{"compound": "rhombohedral Ga4BP4Sb", "space_group": "R3m", "system": "pressurized to 3 GPa", "method": "r²SCAN", "remark": "without LO-TO splitting", "top zone-centre optical mode [cm-1]": 576}
{"compound": "InGa2AlSb2As2", "space_group": "Cm", "system": "-3% uniaxial strain along [001]", "method": "r²SCAN", "minimum optical phonon frequency ω_min at the Γ point (imaginary modes negative) [cm-1]": 48.68}
{"compound": "tetragonal Co2IrGeSi2", "space_group": "P4mm", "method": "GGA-PBEsol", "remark": "without LO-TO splitting", "top zone-centre optical mode [cm-1]": 392}
{"compound": "cubic Sn6SiS4O4", "space_group": "F-43m", "method": "DFT-LDA", "remark": "doubtful: it includes the strain energy of another functional's geometry", "energy of mixing ΔE_mix (reference states: Sn6SiO8 and Sn6SiS8, both in space group F-43m) [meV per atom]": 61.47}
{"compound": "tetragonal rhodium", "space_group": "I4/mmm", "method": "SCAN", "atomic volume [Å³/atom]": 14, "lab value": "Rh (Fm-3m): volume = 13.75 Å³/atom (diffraction)"}
{"compound": "cubic magnesium orthosilicate", "space_group": "Fd-3m", "system": "biaxial ε∥ = -1.2%, (001) plane", "method": "GGA-PBEsol", "ε(0)": 8, "lab value": "unstrained Mg2SiO4 (forsterite, Pnma): static permittivity = 6.22 (298 K, at 1 MHz)"}
{"compound": "rhombohedral WHfAg2O6", "space_group": "R-3", "method": "TPSSh", "theoretical smallest direct gap [eV]": 2.472}
{"compound": "monoclinic ordered Sn0.25Ge0.75O2", "space_group": "C2/m", "method": "r²SCAN", "minimum optical phonon frequency ω_min at the Γ point (imaginary modes negative) [cm-1]": 149.5, "Tr(κL)/3 at 300 K [W m-1 K-1]": 24.93, "average lattice thermal conductivity of the isotopically pure crystal at 300 K [W m-1 K-1]": 25.91}
{"compound": "triclinic Co4SbAs3S4", "space_group": "P1", "method": "r²SCAN", "theoretical bandgap [eV]": 0.9}
{"compound": "TiMo3Ga2C2", "space_group": "P3m1", "method": "SevenNet-l3i5 (machine-learned potential)", "minimum optical phonon frequency ω_min at the Γ point (imaginary modes negative) [cm-1]": 60.15}
{"compound": "tetragonal ZnSiSb2", "space_group": "I-42d", "system": "biaxial ε∥ = +1%, (100) plane", "method": "GGA-PBEsol", "remark": "without LO-TO splitting", "top zone-centre optical mode [cm-1]": 333}
{"compound": "orthorhombic AlGaBP3", "space_group": "C222_1", "method": "GGA-PBEsol", "average electron effective mass [m₀]": 0.35}